DFT results

At the MACE-MPA-0 (machine-learned potential) level, hexagonal Sc3RhAl3Si2 (P-62m) (remark: without LO-TO splitting) shows a top optical phonon of 316 cm-1.

At the HSE06 hybrid DFT level, rhombohedral Na4RaP2 (R-3m) shows a volume of 26 Å³/atom.

According to HSE06 hybrid DFT, rhombohedral CsNdO2 (R-3m) (at a pressure of 8 GPa) has a volume of 18 Å³/atom. In experiments on CsNdO2 (P63/mmc) at ambient pressure, the volume is 20.03 Å³/atom (diffraction).

At the HSE06 hybrid DFT level, CuInGe2O6 (R3) shows a volume of 10 Å³/atom.

At the r2SCAN meta-GGA level, rhombohedral SrNiCuZn (R3m) (remark: doubtful) shows a Drude plasma energy (along c) of 2.445 eV and a resistivity times mean free path, ρλ (along c) of 41.18 10⁻¹⁶ Ω m².

According to PET-OMAD-S (machine-learned potential), monoclinic Sc6SbAs3Se2 (C2) has a lowest optical phonon at the zone centre (negative if imaginary) of 93.22 cm⁻¹.

According to DFT (PBEsol), SnSTe (P-6m2) (on the lattice of TiSTe) has a density of states within about 0.2 eV of the Fermi level of 0.466 states/eV per atom.

At the r2SCAN0 level, KPtO6I (P312) shows a calculated band gap of 4.9 eV.

According to HSE06 hybrid DFT, rhombohedral BSiSbN4 (R3) has a calculated band gap of 4.1 eV.

According to DFT (PBEsol), orthorhombic Cs2ZnSn (Cmcm) (remark: doubtful) has a static permittivity of 15.

At the PET-OMat-S+D3(BJ) (machine-learned potential) level, ZrMo2O8 (C2/m) (+2.25% shear strain between [100] and [010]) shows a lowest optical phonon at the zone centre (negative if imaginary) of 69.00 cm⁻¹.

At the HSE12s level, tetragonal MoPt2Cu (P4/mmm) (remark: without LO-TO splitting) shows a top optical phonon of 246 cm-1.

According to DFT (PBEsol), tetragonal Al2NP (P-4m2) has a volume of 15 Å³/atom.

According to PET-OMat-S (machine-learned potential), monoclinic ordered MgScMo0.5W0.5O4 (C2/m) (uniaxial strain ε = -0.75% along [010]) (remark: not the ground state; doubtful: it relaxed to a cell whose proportions differ from the given one's by over 8%) has an energy relative to the unstrained cell of 0.411 meV/atom and a uniaxial stress, positive in tension of -1.441 GPa.

At the BLYP level, hexagonal BaCuSi (P63/mmc) shows a calculated band gap of 0.0 eV.

According to r2SCAN+SOC, orthorhombic MgScPdZn (Imm2) has a density of states within about 0.4 eV of the Fermi level of 0.543 states/eV per atom.

According to HSEsol, orthorhombic ordered Mg0.5Zn0.5Hf1.25Zr0.75 (Imm2) has a calculated band gap of 0.0 eV.

At the r2SCAN meta-GGA level, zircon-type LuPO4 (I41/amd) (-1.5% uniaxial strain along [001]) shows a mean transverse strain of 0.482 %.

At the DFT (PBEsol) level, orthorhombic TiNb3B4 (Pmm2) shows an energy of formation of -0.9 eV/atom.

At the DFT (PBEsol) level, rhombohedral ordered Cd0.5Zn0.5S (R3m) (uniaxial strain ε = -1.6% along [0001]) shows a calculated band gap of 1.3 eV.

At the PET-OMat-S (machine-learned potential) level, orthorhombic Pd6CuAu2Zn3 (Cmmm) (at a pressure of 10 GPa) shows a lowest optical phonon at the zone centre (negative if imaginary) of 74.26 cm⁻¹.

According to DFT (PBEsol), L12 ZrPt3 (Pm-3m) ((001) in-plane biaxial strain of +1.5%) (remark: without LO-TO splitting) has a top optical phonon of 174 cm-1.

According to DFT (PBEsol), tetragonal RhPt (P4/nmm) has a density of states within about 0.2 eV of the Fermi level of 1.636 states/eV per atom, a mean Fermi velocity of 3.484 10⁵ m/s, a Drude plasma energy (mean over directions) of 7.567 eV, a Drude plasma energy (in the basal plane) of 7.913 eV, a Drude plasma energy (along c) of 6.822 eV and a resistivity times mean free path, ρλ (mean over directions) of 4.332 10⁻¹⁶ Ω m².

At the mBJ level, hexagonal Zr2N2Se (P63/mmc) shows a calculated band gap of 0.9 eV.